DFT results

compound; space group; system; method; remark; result; measured
Al₅As₃Se₃; Pmm2; -; LDA; -; cell volume per atom 23.2 Å³/atom; -
4H-ZnS; -; -0.5% uniaxial strain along [0001]; BEEF-vdW; -; cell volume per atom 20.4 Å³/atom; unstrained ZnS (4-layer polytype, P63mc): volume 19.81 Å³/atom (diffraction)
Sc₆AlN₇; Immm; -; PBEsol; doubtful: the gap is so narrow that the bands may be crossed or inverted; theoretical Eg (direct) 0.369 eV; -
ScSi₂; Cmcm; -; HSE06; without LO-TO splitting; highest Γ-point phonon frequency 453 cm^-1; -
ZnCdHg₃STe₄; Cm; -; PBEsol; -; enthalpy of formation -0.25 eV per atom; -
TaZr₂W₃C₃; P3m1; -; PET-OMat-S (machine-learned potential); -; "stiffness matrix element C44 67.72 GPa; polycrystalline Poisson's ratio ν (Hill average) 0.315; longitudinal sound velocity vl (polycrystalline) 5.239 km s⁻¹; transverse elastic wave velocity in the polycrystal 2.725 km s⁻¹; Debye characteristic temperature from elastic data 375.9 K"; -
Sc₄IrPd₃; P4/mmm; -; PBEsol; doubtful; phonon-limited basal-plane resistivity at 300 K 14.10 μΩ·cm; -
La₆As₃P; Cm; -; r²SCAN+D3(BJ)-ATM; -; theoretical VBM–CBM gap 0.00 eV; -
WPtMo2S8; P-6m2; -; rVV10; -; cell volume per atom 18.9 Å³/atom; -
Cd₄Hg₃S₆Se; R3m; at 4 GPa; r²SCAN; -; cell volume per atom 24.6 Å³/atom; -
LuZrTi₂P₂; I4mm; -; r²SCAN; -; cell volume per atom 17.1 Å³/atom; -
ScAgGa₂; P4/mmm; -; r²SCAN; -; "density ρ 6.934 g/cc; mean nearest-neighbour distance 2.904 Å; lattice parameter a 4.152 Å; cell length c 4.059 Å; ⟨d⟩ from the Sc site to its 12 NNs 2.914 Å"; -
CaMg4Ge3; P4/mmm; -; PET-OMAD-S (machine-learned potential); -; "stiffness matrix element C44 8.40 GPa; polycrystalline Poisson's ratio ν (Hill average) 0.333; longitudinal sound velocity vl (polycrystalline) 4.658 km s⁻¹; transverse elastic wave velocity in the polycrystal 2.333 km s⁻¹; Debye characteristic temperature from elastic data 279.4 K"; -
Ag₄Zn₂Si₂Se₃S₅; P1; +3% uniaxial strain along [100]; r²SCAN; -; cell volume per atom 22.3 Å³/atom; -
KAg₂YCl₆; R-3; -; LDA; -; electron effective mass 0.47 mₑ; -
Cr3Si; Pm-3n; -1.2% biaxial strain in the (110) plane; LDA; -; "near-Fermi-level density of states (DOS, window half-width ≈ 0.2 eV) 0.632 states/eV per atom; E_strain 5.766 meV atom⁻¹; direction-averaged in-plane stress σip (positive for tension) -7.044 GPa"; -
AgCuGa₂O₄; P-6m2; -3.6% biaxial strain in the (0001) plane, other dimensions held; TASK; doubtful: the differences between the cells may be largely numerical noise or rounding; theoretical VBM–CBM gap 1.32 eV; -
Sc2S2BrI; Pmm2; -; PET-OMat-S+D3(BJ) (machine-learned potential); -; "Hill shear modulus 19.67 GPa; E_VRH 46.90 GPa; polycrystalline Poisson's ratio ν (Hill average) 0.192"; -
RbH; R3m; on the lattice of CsH; PBEsol; -; static εr 11.7; -
SnGeSi₆; Pm; -; LDA; -; cell volume per atom 21.2 Å³/atom; -
Hf₄RhAu; P4/mmm; -; LDA; -; near-Fermi-level density of states (DOS, window half-width ≈ 0.2 eV) 0.527 states/eV per atom; -
LiAlO₂; R-3m; -; HSE06; -; cell volume per atom 9.7 Å³/atom; LiAlO2 (P41212): volume 10.43 Å³/atom (345 K, diffraction)
Nb₂Pt; I4/mcm; -0.8% biaxial strain in the (001) plane; r²SCAN; -; (001) out-of-plane strain 0.493 %; -
Sn₂AlTaO₆; R-3; -; MACE-MPA-0 (machine-learned potential); -; wavenumber of the lowest-lying optical phonon at the Brillouin zone centre (negative if imaginary) -81.77 cm^-1; -